DFT results

B2 ScAg (space group Pm3̄m) | PET-OMAD-S (machine-learned potential) | mean atomic volume 19 Å^3/atom; vs expt.: volume = 19.86 Å³/atom (diffraction)
HfPb₂ (space group Cmcm) | DFT-HSE06 | mean atomic volume 25 Å^3/atom
CaYB₄ (space group P6/mmm) | BEEF-vdW | mean atomic volume 12 Å^3/atom
SiN₂ (space group Pa3̄), (001) plane strained biaxially by +1.2% | MACE-MPA-0 (machine-learned potential) | mean atomic volume 8 Å^3/atom